Simulation summary

When S at the Cl position (site 2 of 3) in lithium silver chloride (Li5AgCl6) (space group P-3m1) (1 out of 24) is calculated with PBEsol, the cell length a is 3.635 angstrom, the unit-cell parameter c is 17.80 angstrom, the mean distance between the dopant and its 6 nearest neighbours is 2.499 angstrom and the change in average atomic volume is 0.122 %.
We ran CHGNet 0.3.0 (machine-learned potential) on a sheet of HfPt3S3Te4Se and found that its ΔE_mix vs. isostructural 2D HfPt3S3Se5 and 2D HfPt3S3Te5 is 2.628 meV atom⁻¹.
We ran PW91 on the (11-20) WC-type niobium nitride surface (t_film = 7.3 Å) and found that its work function is 4.10 eV. As measured, NbN (phase not stated) has a work function of 3.92 eV.
When Fe at the Pt position in half-Heusler PtScSb (space group F-43m) (1 out of 8) is calculated with r²SCAN, the cell length a is 6.343 angstrom, the mean distance between the dopant and its 8 nearest neighbours is 2.707 angstrom and the change in average atomic volume is -0.591 %.
We ran HSE06@PBE on a 2D sheet of SnSeS (space group P1) (layer number N = 1) and found that its computed E_gap is 1.78 eV. As measured, SnSeS (alloy, P-3m1) has a band gap of 1.59 eV (nanostructure, diffuse reflectance).
We ran r²SCAN on Ag substituting for Au (site 1 of 2) in AuSn2In2 (space group C2) (1 in 6) and found that its density of states N(E) averaged over approximately E_F ± 0.4 eV is 0.383 states/eV per atom.
We ran PBEsol on a (010)-oriented surface of scandium aluminum gallium nitride (Sc4AlGaN6) (space group C2/m) (t_film = 13.8 Å) and found that its computed E_gap is 0.61 eV.
When Al2GaInSc2N6 (space group Amm2) is calculated with LDA, the hole effective mass (harmonic mean over directions) is 0.605 m_0.
We ran PBE on a (11-20)-oriented surface of calcium copper aluminum antimonide (CaCuAlSb2) (space group P3m1) (t_film = 6.6 Å) and found that its conduction band minimum below the vacuum level is 3.80 eV.
We ran PBEsol on P at the N position in tantalum nitride (space group P63/mmc) (1 out of 18) (remark: doubtful: it includes the strain energy of another functional's geometry) and found that its energy of substitution is 4.13 eV.
When a (100)-oriented surface of lithium copper oxide (LiCuO2) (space group C2/m) (t_film = 12.5 Å) is calculated with WC (remark: doubtful: the gap is so narrow that the bands may be crossed or inverted), the computed E_gap is 0.09 eV.
When tungsten molybdenum nitride (W2MoN3) (space group P-62m) is calculated with PBE, the computed E_gap is 0.00 eV.
When In at the Si position (site 2 of 5) in Ge9Si5 (space group Cm) (1 out of 15) is calculated with LDA, the computed energy separation between the highest filled and lowest empty states is 0.000 eV.
When a neutral P interstitial in In6P5As (space group C222) (24-atom cell, from the pure elements) is calculated with PET-OMat-S (machine-learned potential), the formation enthalpy is 2.50 eV.
When C substituting for N (site 5 of 8) in GeSi2N4 (space group Pm) (1 in 16) is calculated with PBEsol, the cell length a is 7.787 angstrom, the b lattice parameter is 2.982 angstrom, the unit-cell parameter c is 7.761 angstrom, the mean distance between the dopant and its 3 nearest neighbours is 1.843 angstrom and the change in average atomic volume is 1.107 %.
We ran PBE on the (110) VGeSi surface (space group F222) (t_film = 4.1 Å) and found that its work function is 4.15 eV.
When the (100) CoIrGeSi surface (space group P21) (t_film = 9.3 Å) is calculated with PBE, the surface energy σ is 1.53 J m-2.
We ran PBEsol on Ag2CsCl2I (space group P21/m) and found that its cell length a is 7.550 angstrom, its b lattice parameter is 5.767 angstrom, its unit-cell parameter c is 9.218 angstrom, its D_calc is 4.775 g/cm³, its mean nearest-neighbour distance is 2.766 angstrom and its ∠(a, c) of the conventional cell is 108.7 degrees.
We ran LDA on a (100)-oriented surface of molybdenum boride (Mo3B2) (space group P4/mbm) (t_film = 6.0 Å) and found that its work function is 4.47 eV.
When a (001)-oriented surface of magnesium hafnium oxide (MgHf2O5) (space group Cmcm) (t_film = 5.2 Å) is calculated with HSE06@PBE, the valence band maximum below the vacuum level is 6.69 eV.
We ran PBE+D3(BJ) on ordered CdS0.5Te0.25Se0.25 (space group I-42m) and found that its mixing energy relative to Cd2SSe and Cd2STe in the P-4m2 structure is 0.760 meV atom⁻¹.
We ran PBE on a (100)-oriented surface of manganese vanadium oxide (MnVO4) (space group Cmmm) (t_film = 9.5 Å) and found that its density of states N(E) averaged over approximately E_F ± 0.2 eV is 0.208 states/eV per atom and its spin polarization around the Fermi energy is 79.34 %.
When a neutral Sn-on-Ge antisite (site 2 of 7) in SnGe7 (space group P3m1) (32-atom cell, Sn-rich) is calculated with LDA (remark: doubtful: it includes the strain energy of another functional's geometry), the formation enthalpy is 0.14 eV.
When vacancy-ordered double perovskite rubidium hexabromostannate (space group Fm-3m) is calculated with r²SCAN (remark: doubtful: it includes the strain energy of another functional's geometry), the formation enthalpy is -1.53 eV atom⁻¹.
When the (11-20) delafossite CuLaO2 surface (t_film = 5.8 Å) is calculated with LDA, the valence band maximum below the vacuum level is 3.52 eV.
When SnGeSi6 (space group Cm) is calculated with optB86b-vdW, the average volume per atom is 22.3 Å³/atom.
We ran PBEsol on neutral interstitial Cu in B4 magnesium selenide (36-atom supercell, Mg-rich conditions) and found that its formation enthalpy is 2.27 eV.
When the (0001) intermetallic Co2Ni surface (space group P-3m1) (t_film = 18.0 Å) is calculated with r²SCAN, the work function is 5.20 eV.
We ran HSE06@PBE on the (11-20) SnGe2SeTe2 surface (space group P3m1) (t_film = 8.5 Å) and found that its valence band maximum below the vacuum level is 5.01 eV.
When a 2D sheet of germanium selenide (with +0.75% equibiaxial strain applied in the sheet plane) is calculated with LDA, the cell length a is 3.745 angstrom, the b lattice parameter is 10.16 angstrom and the thickness between the outermost atoms is 2.824 angstrom.
When the (11-20) surface of InAl2N2P (space group P3m1) (3.5 Å film) is calculated with AM05, the conduction band minimum below the vacuum level is 3.48 eV.
We ran PET-OMAD-S (machine-learned potential) on a neutral Sb antisite on the Bi site in Ge2BiSbTe5 (space group Cm) (36-atom supercell, referenced to the pure elements) and found that its formation enthalpy is 0.18 eV.